First-principles data

rhombohedral CdZn3STe3 (R3m); MS0; volume per atom: 28 Å³/atom
orthorhombic TiAlAg2 (Cmcm); r²SCAN (remark: doubtful: the cell and its end members may not have kept one structure); formation energy referenced to the P63/mmc phases of TiAg3 and TiAl3: -20.97 meV per atom
cubic CuPt3Cd8 (Pm-3m); r²SCAN; mean density of states in a window of roughly ±0.4 eV centred on E_F: 0.361 states/eV per atom; highest Gamma-point phonon wavenumber of the calculated cell: 160.0 1/cm; formation energy referenced to the Fm-3m phases of PtCd2 and CuCd2: 8.395 meV per atom
tetragonal In3Ga2AlSb6 (P-4m2); GGA-PBEsol; formation energy per atom: -0.1 eV/atom
rhombohedral Pb5SSe2Te2 (R3m); HSE06; conduction-band effective mass: 0.15 m₀
γ-TiCu; r²SCAN; volume per atom: 14 Å³/atom [experiment: volume 14.22 Å³/atom (diffraction)]
monoclinic CaZnF5 (C2/c), in the unit cell of SrZnF5; GGA-PBEsol; average distance from each atom to its closest neighbor: 2.007 Å; mean bond length between the Ca site and its 7 nearest neighbours: 2.389 Å
monoclinic CdAl2Te2Se2 (C2); GGA-PBEsol; wavenumber of the lowest-lying optical phonon at the Brillouin zone centre (negative if imaginary): 51.95 1/cm; ⟨ε_∞⟩: 7.502; long-wavelength index of refraction (isotropic average): 2.739
monoclinic Na2ScSbTe4 (P2/m); r²SCAN; volume per atom: 30 Å³/atom
orthorhombic Rb2Au2SeS3 (Amm2); HSE06 (remark: doubtful: it includes the strain energy of another functional's geometry); formation energy referenced to the P4/mbm phases of RbAuS2 and RbAuSe2: 4.229 meV per atom
C15 NbCr2, +2.4% strain along the [110] axis, no transverse cell relaxation; GGA-PBEsol (remark: without LO-TO splitting); highest-frequency Γ mode without LO–TO splitting: 397 1/cm
tetragonal CsLi2TeCl (I4mm); GGA-PBEsol; formation energy per atom: -1.4 eV/atom
Au (Fm-3m), -1.5% uniaxial strain along [001]; r2SCAN+SOC (remark: doubtful: the k-mesh, or the interpolation on it, may be too coarse); energy relative to the unstrained structure: -0.553 meV per atom; uniaxial stress (+ tensile, − compressive): 0.085 GPa
rhombohedral Sn2Hg2ZnS5 (R3m); GGA-PBEsol (remark: doubtful: the gap is so narrow that the bands may be inverted); conduction-band effective mass: 0.85 m₀
FrScTe2 (P63/mmc); MS0; harmonic mean of the directional hole effective masses: 0.414 m₀
cubic Pt3Tl (Pm-3m); GGA-PBEsol; mean density of states in a window of roughly ±0.4 eV centred on E_F: 0.726 states/eV per atom; G_VRH: 59.14 GPa; Hill-averaged Young's modulus: 162.6 GPa; highest Gamma-point phonon wavenumber of the calculated cell: 172.9 1/cm; VRH Poisson's ratio: 0.375; isotropic aggregate V_P: 3.849 km/s
TiSi4TaC6 (P3m1), +1.2% biaxial strain in the (10-10) plane; r²SCAN; volume per atom: 12 Å³/atom
tetragonal CaMgScAg3 (I4/mmm); HSE06; theoretical VBM–CBM gap: 0.0 eV
BeHg4SSe4 (R3m); PET-OMat-S (machine-learned potential); formation energy per atom: -0.2 eV/atom
Na2AgSn (F-43m); GGA-PBEsol; elastic stiffness coefficient c44: 23.80 GPa; VRH Poisson's ratio: 0.307; isotropic aggregate V_P: 3.339 km/s; polycrystalline transverse sound velocity: 1.762 km/s; Debye temperature derived from elastic moduli: 210.2 K
orthorhombic SiSeO (I212121); GGA-PBEsol; volume per atom: 20 Å³/atom
Sr3GeO5 (P-43m), at 15 GPa; r2SCAN+D3(BJ); theoretical E_g^dir: 3.125 eV
hexagonal RhSn (P63/mmc); SCAN; mean density of states in a window of roughly ±0.2 eV centred on E_F: 0.358 states/eV per atom
AgZnBiO4 (I-4); LDA (remark: doubtful: it relaxed to a cell whose proportions differ from the given one's by over 8%); volume per atom: 15 Å³/atom